{"formula": "Zr4MoAl3", "sg": "I4/mmm, no. 139", "xc": "PET-OMat-S (machine-learned potential)", "cell volume per atom [Å^3/atom]": 19.2}
{"formula": "CaPdZnGe", "sg": "R3m, no. 160", "xc": "r²SCAN", "cell volume per atom [Å^3/atom]": 20.6}
{"formula": "BiSbSeTe2", "sg": "C2/m, no. 12", "xc": "HSE06+D3(BJ)", "cell volume per atom [Å^3/atom]": 29.7}
{"formula": "Ag3AuTeSe", "sg": "R3, no. 146", "case": "+1.6% biaxial strain in the (0001) plane", "xc": "revTPSS", "cell volume per atom [Å^3/atom]": 23.7}
{"formula": "SrPt2Zn3", "sg": "P6/mmm, no. 191", "xc": "r²SCAN", "cell volume per atom [Å^3/atom]": 18.3}
{"formula": "Cu3Au-type Ni3Sn", "case": "-1.5% biaxial strain in the (001) plane", "xc": "HSE12", "cell volume per atom [Å^3/atom]": 12.2, "observed": "unstrained Ni3Sn (Pm-3m): volume 13.03 Å³/atom (diffraction)"}
{"formula": "Ni3Sb", "sg": "P63/mmc, no. 194", "xc": "BEEF-vdW", "cell volume per atom [Å^3/atom]": 13.2, "observed": "Ni3Sb (Pmmn): volume 13.02 Å³/atom (diffraction)"}
{"formula": "YIr2Sn", "sg": "I4/mmm", "xc": "MACE-MPA-0 (machine-learned potential)", "cell volume per atom [Å^3/atom]": 18.5}
{"formula": "Hf2ZrNbN4", "sg": "P-6m2, no. 187", "xc": "GGA-PBEsol", "cell volume per atom [Å^3/atom]": 11.2}
{"formula": "ZrTi3N4O2", "sg": "Cm, no. 8", "xc": "r2SCAN+rVV10", "cell volume per atom [Å^3/atom]": 11.5}
{"formula": "CaMg3C8", "sg": "Immm, no. 71", "xc": "GGA-PBEsol", "cell volume per atom [Å^3/atom]": 13.7}
{"formula": "ZrVWSi6", "sg": "Fmm2, no. 42", "xc": "PET-MAD-S 1.6 (machine-learned potential)", "cell volume per atom [Å^3/atom]": 14.0}